DFT results

r2SCAN+U run on MnCO3 [R32] finished: volume = 10.6 Å³/atom; vs observed: MnCO3 (R-3c): volume = 10.29 Å³/atom (295 K, diffraction)
r2SCAN+rVV10 run on Np3Te4 [I-43d] finished: energy of formation = -1.35 eV/atom
r2SCAN+U+V run on Mn2(OH)3I [P21/m] finished: mean U by linear response in r2SCAN = 5.19 eV, mean V to the ligands by linear response in r2SCAN = 0.40 eV
HSE06 run on PbSO4 (lead sulfate) [Ama2] finished: calculated least direct gap = 5.52 eV
r²SCAN run on LuCoGe [Pnma] finished: density = 10.18 g/cm³, energy above competing phases = -9 meV/atom, cohesive energy = 4.95 eV/atom, states at Fermi level = 0.36 per eV per atom
the learned potential PET-MAD, at its own relaxed structure and not DFT's run on Tl2WF6 [Fm-3m] finished: volume in a learned potential, at its own relaxed structure = 18.73 Å³ per atom, formation energy in a learned potential, at its own relaxed structures = -2.252 eV per atom, energy above rivals in a learned potential, at its own relaxed structures = 97 meV per atom
r2SCAN+U run on LiFeO2 (lithium iron(III) oxide) [Pnma] finished: largest atomic moment = 3.94 μB, magnetisation = 0.00 T, lead of parallel spins over the best other order = -119 meV per magnetic atom; vs observed: LiFeO2 (tetragonal, I41/amd): ordered moment = 4.5 μB (for Fe, 77 K)
r²SCAN run on Ti2S3 [R-3] (remark: the magnetic order is undecided) finished: largest atomic moment = 0.48 μB, magnetisation = 0.08 T, size of the spin polarisation at Fermi level = 17 %, lead of parallel spins over the best other order = 3 meV per magnetic atom
r2SCAN+rVV10 run on scotlandite (lead sulfite) finished: density = 6.62 g/cm³, energy above competing phases = 100 meV/atom, cohesive energy = 4.39 eV/atom; vs observed: density = 6.44 g/cm³ (scotlandite, monoclinic, calculated from X-ray cell)
HSE06 run on double perovskite strontium copper tungstate finished: calculated band gap = 3.28 eV
r2SCAN+rVV10 run on Sr(OCN)2 [Fdd2] finished: energy of formation = -1.29 eV/atom
PBE run on Y2AlGe2 [Immm] finished: energy of formation = -0.76 eV/atom
PBE run on Cu2Ta4O11 [P1], spin polarization neglected finished: calculated band gap = 1.09 eV
PBE run on Cs3MnTe3 [P63/m] finished: energy of formation = -0.70 eV/atom
r2SCAN+rVV10 run on Mg3MnO4 [Pm-3m] finished: largest atomic moment = 4.07 μB, magnetisation = 0.00 T, lead of parallel spins over the best other order = -123 meV per magnetic atom
HSE06 run on Ba2C2O [P-3m1] finished: calculated band gap = 3.90 eV
r2SCAN+rVV10 run on Rh2IrZn5 [Pnma] finished: volume = 13.3 Å³/atom
HSE06 run on W2CCl2 [R-3m] finished: calculated band gap = 0.91 eV
r²SCAN run on Mn3SbTe2 [P63/mmc] finished: density = 6.31 g/cm³, cohesive energy = 3.19 eV/atom, states at Fermi level = 0.274 per eV per atom
r²SCAN run on MoRe5B2 [Cm], no spin finished: shear modulus = 176 GPa, Young's modulus = 458 GPa
r²SCAN run on CsAg2AuTe2 [C2/m] finished: energy of formation = -0.47 eV/atom
r2SCAN+rVV10 run on Zn(HSeO3)2·2H2O [P21/c] finished: calculated band gap = 5.28 eV
r2SCAN+rVV10 run on Ba2RuO3I [P4/nmm] (remark: the magnetic order is undecided) finished: net moment = 0.14 μB/atom
r²SCAN run on Rb3ScP2 [Ibam] finished: density = 2.88 g/cm³, energy above competing phases = -42 meV/atom, cohesive energy = 2.97 eV/atom